BaSbAs [P21/m, No. 11]
functional: r2SCAN meta-GGA
calculated band gap: 0.0 eV

HfSi2O6 [C2/c, No. 15]
functional: DD-r2SCANH with spin-orbit coupling
calculated band gap: 9.5 eV

MnSn2O6 [Pbcn, No. 60]
functional: HSE06 hybrid DFT
calculated band gap: 3.2 eV

Ga2S3 [P-3m1, No. 164]
functional: HSE06+D3
calculated band gap: 2.6 eV
experiment: Ga2S3 (α, monoclinic, Cc): optical gap = 3.44 eV

RbBiS2 [R-3m, No. 166]
functional: r2SCAN+rVV10
calculated band gap: 1.7 eV
experiment: band gap = 1.36 eV (300 K, thermal gap)

HfZr2O [Pnna, No. 52]
functional: r2SCAN meta-GGA
calculated band gap: 0.0 eV

La3Lu2Ga3O12 garnet
functional: TASK
calculated band gap: 4.7 eV

HgZn2S3 [Fdd2, No. 43]
functional: HSE06 hybrid DFT
calculated band gap: 2.1 eV

LiTlCdSe3 [Cm]
functional: r2SCAN+rVV10
calculated band gap: 0.9 eV

defect chalcopyrite ZnIn2Se4
functional: G0W0 with spin-orbit coupling
calculated band gap: 2.1 eV
experiment: band gap = 1.82 eV

Ba3Sc(CO3)F7 [Cmcm, No. 63]
functional: HSE06+D3
calculated band gap: 7.2 eV

ZrSnO4 [Cmmm, No. 65]
functional: HSE06 hybrid DFT
calculated band gap: 4.0 eV

MgC2O4 [P21/c, No. 14]
functional: r2SCAN meta-GGA
calculated band gap: 4.0 eV

2H delafossite AgAlO2
functional: r2SCAN meta-GGA
calculated band gap: 1.9 eV
experiment: AgAlO2 (Pna21): band gap = 2.83 eV

MgIn2Te4 [I-4, No. 82]
functional: HSE06 with spin-orbit coupling
calculated band gap: 1.7 eV

Pr2NBr2F [Ibam, No. 72]
functional: HSE06 hybrid DFT
remark: 4f levels left out
calculated band gap: 3.5 eV

La2SnO [Cmcm, No. 63]
functional: HSE06 hybrid DFT
calculated band gap: 0.0 eV

SrCa3Cu [P21/m, No. 11]
functional: r2SCAN meta-GGA
calculated band gap: 0.0 eV

Zn2TeO5 [C2/c, No. 15]
functional: G0W0 with spin-orbit coupling
calculated band gap: 3.6 eV

4H-NbSe2
functional: r2SCAN+rVV10
calculated band gap: 0.0 eV
experiment: band gap = 0 eV (a metal, no gap)

La6WO12 [R-3]
functional: DD-r2SCANH with spin-orbit coupling
calculated band gap: 5.2 eV

RaTiO3 [Amm2, No. 38]
functional: DD-r2SCANH with spin-orbit coupling
calculated band gap: 4.8 eV

MgSb2Te4 [R-3m, No. 166]
functional: rev-vdW-DF2
calculated band gap: 0.2 eV

ScHfSbO6 [P312, No. 149]
functional: r2SCAN meta-GGA
calculated band gap: 3.7 eV

Sr3Bi2O [Pbam, No. 55]
functional: HSE06 hybrid DFT
remark: without spin-orbit coupling
calculated band gap: 0.1 eV

CeHf7O16 [P1, No. 1]
functional: HSE06 hybrid DFT
calculated band gap: 3.7 eV

Ba4Ge2Te5Se3 [P1]
functional: r2SCAN+rVV10
calculated band gap: 1.0 eV

Ca2BeN2 [I4/mmm, No. 139]
functional: r2SCAN meta-GGA
calculated band gap: 1.5 eV

PbAl2Br8 [C2/m]
functional: HSE06 hybrid DFT
calculated band gap: 4.4 eV

LiTaTeO6 [P-31c, No. 163]
functional: r2SCAN meta-GGA
calculated band gap: 2.9 eV

Na5AgI4 [I4/mmm, No. 139]
functional: HSE06 hybrid DFT
calculated band gap: 1.4 eV

pseudobrookite-type Ga2TiO5
functional: HSE06 hybrid DFT
calculated band gap: 4.7 eV